First-principles data

With PBE+rVV10L, we obtain for a neutral Si vacancy (site 1 of 2) in HfZrSi2O8 [I-4m2] (36-atom cell) a theoretical largest gap near E_F of 3.801 eV and a theoretical ε(lowest unoccupied) − ε(highest occupied) of 0.000 eV.
Calculations on SSe5Sn3 [P3m1] with RPBE+D3 yield a theoretical largest gap near E_F of 0.619 eV and a theoretical ε(lowest unoccupied) − ε(highest occupied) of 0.619 eV. When SSe5Sn3 (alloy, P-3m1) is measured, the optical gap is 1.41 eV (300 K, piezoreflectance).
With DFT (PBEsol), we obtain for neutral interstitial Cu in AlAs3Ga2 [I-4m2] ((001)-oriented, in-plane biaxial strain of +1%, supercell size 30 atoms) a theoretical largest gap near E_F of 0.237 eV and a theoretical ε(lowest unoccupied) − ε(highest occupied) of 0.000 eV.
Calculations on As substituting for S in Al4Te2SeS [Pm] (1 in 4) with HSE06@PBE yield a theoretical largest gap near E_F of 1.284 eV, a theoretical ε(lowest unoccupied) − ε(highest occupied) of 0.531 eV, a net spin magnetic moment per cell of 0.999 μB and a maximum site-projected spin moment of 0.211 μB.
Calculations on a neutral O-site vacancy (site 5 of 8) in HfO8Ti3 [Pm] (supercell of 24 atoms) with HSE03 yield a theoretical largest gap near E_F of 2.756 eV and a theoretical ε(lowest unoccupied) − ε(highest occupied) of 1.389 eV.
With DFT (PBEsol), we obtain for a neutral O-site vacancy (site 1 of 2) in Rh2O3(II)-type In2O3 (supercell of 40 atoms) a theoretical largest gap near E_F of 0.779 eV and a theoretical ε(lowest unoccupied) − ε(highest occupied) of 0.779 eV. Experiment gives undoped In2O3 (bixbyite, Ia-3) a band gap of 2.9 eV (direct).
With B3LYP, we obtain for a substitutional N impurity at the O site in columbite O2Ti (substitution level 1/16) a theoretical largest gap near E_F of 2.785 eV, a theoretical ε(lowest unoccupied) − ε(highest occupied) of 2.785 eV, a net spin magnetic moment per cell of 1 μB and a maximum site-projected spin moment of 0.628 μB. As measured, O2Ti (Pbcn) has a band gap of 3.18 eV (powder, nanostructure, valence-loss EELS and UV-VIS diffuse reflectance).
Calculations on neutral Si on the C site (site 1 of 2) in 4H-CSi (supercell of 32 atoms) with PBE+D3 yield a theoretical largest gap near E_F of 0.484 eV and a theoretical ε(lowest unoccupied) − ε(highest occupied) of 0.484 eV. As measured, CSi (4H, P63mc) has a band gap of 3.28 eV (p-type).
Calculations on a substitutional Cu impurity at the Ca site in rock salt CaSe [Fm-3m] (substitution level 1/16) with r2SCAN meta-GGA yield a theoretical largest gap near E_F of 2.382 eV and a theoretical ε(lowest unoccupied) − ε(highest occupied) of 0.000 eV. In experiments on undoped CaSe (NaCl type, Fm-3m), the band gap is 3.85 eV (single crystal, 2 K, indirect, X conduction band to Gamma valence band).
With revPBE, we obtain for a substitutional As impurity at the S site in N2SZr2 [C2/m] ((11-20)-oriented, in-plane biaxial strain of +2.4%, 1 of 7 sites doped) a theoretical largest gap near E_F of 0.509 eV and a theoretical ε(lowest unoccupied) − ε(highest occupied) of 0.000 eV. In experiments on N2SZr2 (P63/mmc), the optical gap is 2.9 eV (film, nanostructure, 99 nm, ellipsometry).
With AM05, we obtain for a neutral N-site vacancy (site 4 of 4) in Ge3N8Si3 [Imm2] (supercell of 28 atoms) a theoretical largest gap near E_F of 0.783 eV and a theoretical ε(lowest unoccupied) − ε(highest occupied) of 0.000 eV.
Calculations on a substitutional P impurity at the O site in t-O2Zr (substitution level 1/16) with HSE06@PBE (remark: doubtful) yield a theoretical largest gap near E_F of 1.399 eV. As measured, undoped O2Zr (tetragonal, P42/nmc) has a band gap of 5.8 eV.
With PBE+D3(BJ), we obtain for AsCuH2O4 [Pna21] a theoretical largest gap near E_F of 0.651 eV and a theoretical ε(lowest unoccupied) − ε(highest occupied) of 0.283 eV.
With B3LYP, we obtain for a neutral Te interstitial in B8 MgTe (supercell of 48 atoms) a theoretical largest gap near E_F of 2.470 eV and a theoretical ε(lowest unoccupied) − ε(highest occupied) of 2.470 eV. As measured, undoped MgTe (F-43m) has a band gap of 3.67 eV (2 K).
With r2SCANh, we obtain for CdI2-type I2Mg a theoretical largest gap near E_F of 4.787 eV and a theoretical ε(lowest unoccupied) − ε(highest occupied) of 4.787 eV.
With PBE+D3, we obtain for InGa3Se4 [P3m1] a theoretical largest gap near E_F of 0.504 eV and a theoretical ε(lowest unoccupied) − ε(highest occupied) of 0.504 eV.